First-principles data

AuAgBaS2 [No. 67]
functional: optPBE-vdW
energy of formation: -1.01 eV per atom

NbNi2Cu [P4/mmm]
functional: DFT (r2SCAN)
lowest optical phonon at the zone centre (negative if imaginary): -73.66 cm⁻¹

RuNi5Nb4Ti2 [No. 107]
functional: DFT (PBEsol)
energy of formation: -0.26 eV per atom

WBaO4 [No. 141]
functional: DFT (LDA)
energy relative to the I41/a structure: 57.44 meV/atom

L21 AlCu2Ti, biaxially strained by -1.6% in the (001) plane
functional: EAM (force field)
lowest optical phonon at the zone centre (negative if imaginary): 149.6 cm⁻¹

Zn2CdMg3O6 [No. 156]
functional: PET-MAD-S 1.6+D3(BJ) (machine-learned potential)
elastic constant C44: 29.92 GPa
Poisson's ratio (Hill average): 0.374
longitudinal speed of sound in a polycrystal: 6.128 km/s
transverse speed of sound in a polycrystal: 2.748 km/s
elastic Debye temperature: 399.3 K

Al3Ga2PSb4 [No. 160], +1.5% [0001]/[11-20] shear strain
functional: DFT (r2SCAN)
lowest optical phonon at the zone centre (negative if imaginary): 38.76 cm⁻¹

YTaO4 [Cmc21]
functional: r2SCAN+rVV10
calculated smallest direct gap: 4.433 eV
lab value: YTaO4 (C2/c): optical gap 5.0 eV (single crystal, absorption edge from Tauc plots of polarized transmittance)

Sn2Ca4Se7S [No. 6]
functional: DFT (r2SCAN)
mean electron mass: 0.30 electron masses

Al4Mn [No. 229]
functional: DFT (PBEsol)
net moment: 0.00 μB per atom

Ga3In3PAs5 [No. 25]
functional: DFT (PBEsol)
energy of formation: -0.24 eV per atom

CdCu4Sc [No. 216]
functional: PET-MAD-S 1.6 (machine-learned potential)
remark: without LO-TO splitting
top optical phonon: 308 cm⁻¹